Task: estimate the PBEsol result for Si_Ga in stannite-type CuZn2GaS4 (substituted fraction x = 1/4).
Answer: substitution energy 1.89 eV

Task: estimate the SevenNet-0 (machine-learned potential) result for P_O (next to 3 Cd and 3 Zn) in trigonal MgCdZnO3 in P3m1 (substituted fraction x = 1/12).
Answer: substitution energy 3.70 eV

Measurements on SiO2 (P3221) find a volume of 12.55 Å³/atom (diffraction).
Task: estimate the PBE result for α-quartz SiO2 in P3221.
Answer: volume per atom 13.4 Å³/atom

Q: What does RPBE give for a neutral Ge vacancy in GeSiO4 in P21212 (24-atom cell)?
A: The calculated max. energy gap near EF is 2.659 eV and the calculated highest occupied to lowest unoccupied eigenvalue gap is 0.000 eV.